Calculated properties

scandium oxide bromide (#59); r2SCAN+D3(BJ); volume: 20 Å³ per atom [observed: volume = 20.36 Å³/atom (293 K, diffraction)]